Simulation summary

formula  space group  case  method  remark  result  experimental value
As$_4$Te$_5$  P2$_1$/m  P = 1.5 GPa  HSE06+D3  -  lattice constant a 7.750 Å; lattice constant b 8.470 Å; lattice constant c 8.493 Å; density 5.704 g/cm³; mean distance to the nearest neighbour 2.564 Å; shortest distance from As to its first shell of neighbours 2.479 Å  -
RuP  Pnma  -  r²SCAN  -  lattice constant a 5.525 Å; lattice constant b 3.173 Å; lattice constant c 6.148 Å; density 8.137 g/cm³; mean distance to the nearest neighbour 2.326 Å; shortest distance from P to its first shell of neighbours 2.326 Å  a = 5.524, c = 6.128 Å (orthorhombic Pnma, 300 K, powder XRD, on the paper's own axes), density = 8.194 g/cm³ (x-ray)
In$_4$SiS$_4$  Cc  -2% axial strain in the [010] direction  PBEsol  -  lattice constant a 13.73 Å; lattice constant b 10.63 Å; lattice constant c 6.642 Å; density 4.663 g/cm³; mean distance to the nearest neighbour 2.441 Å; shortest distance from In to its first shell of neighbours 2.746 Å  -
Rb$_2$MgMnF$_6$  Fm$\bar{3}$m  ferromagnetic  r²SCAN  -  lattice constant a 8.275 Å; density 4.269 g/cm³; mean distance to the nearest neighbour 2.202 Å  -
Zr$_2$NiGeSi  C2/m  (001) plane strained biaxially by +1.2%  r²SCAN  -  lattice constant a 10.00 Å; lattice constant b 3.954 Å; lattice constant c 9.554 Å; density 6.839 g/cm³; mean distance to the nearest neighbour 2.506 Å; shortest distance from Ni to its first shell of neighbours 2.292 Å  -
CO$_2$  Pbcn  -  HSE06+D3  doubtful: two programs disagree under rVV10  lattice constant a 4.861 Å; lattice constant b 6.421 Å  -
ordered Ta$_{0.5}$Nb$_{1.5}$AsN  Cm  P = 3 GPa  r²SCAN  -  lattice constant a 11.35 Å; lattice constant b 3.110 Å; lattice constant c 6.540 Å; density 9.523 g/cm³; mean distance to the nearest neighbour 2.337 Å; shortest distance from N to its first shell of neighbours 2.238 Å  -
V$_2$Ti$_3$Si$_4$  P2$_1$/c  -  r²SCAN  -  lattice constant a 6.569 Å; lattice constant b 6.594 Å; lattice constant c 6.324 Å; density 4.597 g/cm³; mean distance to the nearest neighbour 2.454 Å; β of the conventional cell 109.3 °  -
SnPb$_2$TeO$_4$Br$_2$  Amm2  (100) plane strained biaxially by -2.4%  HSE06  -  lattice constant a 5.599 Å; lattice constant b 5.537 Å; lattice constant c 12.69 Å; density 7.464 g/cm³; mean distance to the nearest neighbour 2.364 Å; shortest distance from Te to its first shell of neighbours 1.991 Å  -
VCo5Ga6  Immm  +3% biaxial strain in the (010) plane  PBEsol  -  lattice constant a 4.155 Å; lattice constant b 5.631 Å; lattice constant c 12.47 Å; density 8.694 g/cm³; mean distance to the nearest neighbour 2.477 Å; shortest distance from V to its first shell of neighbours 2.550 Å  -
HfZr2O  C2  at 6 GPa  r²SCAN  -  lattice constant a 5.526 Å; lattice constant b 9.646 Å; lattice constant c 5.098 Å; density 9.212 g/cm³; mean distance to the nearest neighbour 2.226 Å; shortest distance from Zr to its first shell of neighbours 2.240 Å  -
Cd$_2$SnZn$_2$Te$_5$  Cm  -  PBEsol  -  lattice constant a 7.918 Å; lattice constant b 22.73 Å; lattice constant c 4.438 Å; density 5.583 g/cm³; mean distance to the nearest neighbour 2.709 Å  -
LaIr2GeSi  I4mm  -  r²SCAN  -  lattice constant a 4.159 Å; lattice constant c 10.51 Å; density 11.41 g/cm³; mean distance to the nearest neighbour 2.575 Å  -
BaCrS$_2$  P4/nmm  (001) plane strained biaxially by -1.5%  PBEsol  -  lattice constant a 4.466 Å; lattice constant c 8.982 Å; density 4.699 g/cm³; mean distance to the nearest neighbour 2.539 Å; shortest distance from Cr to its first shell of neighbours 2.351 Å; longest distance from Cr to its first shell of neighbours 2.369 Å  -
C4H3Cl2NS  P21/c  -  r2SCAN+D3(BJ)  -  lattice constant a 4.133 Å; lattice constant b 16.92 Å; lattice constant c 9.006 Å; density 1.778 g/cm³; mean distance to the nearest neighbour 1.331 Å; β of the conventional cell 94.79 °  a = 4.243, b = 17.151, c = 9.164 Å (single crystal, 293 K, single-crystal X-ray diffraction, on the paper's own axes)
LaCoSn$_6$  P4/mmm  P = 1 GPa  r²SCAN  -  lattice constant a 4.438 Å; lattice constant c 10.52 Å; density 7.296 g/cm³; mean distance to the nearest neighbour 2.862 Å; shortest distance from Sn to its first shell of neighbours 2.696 Å; longest distance from Sn to its first shell of neighbours 3.472 Å  -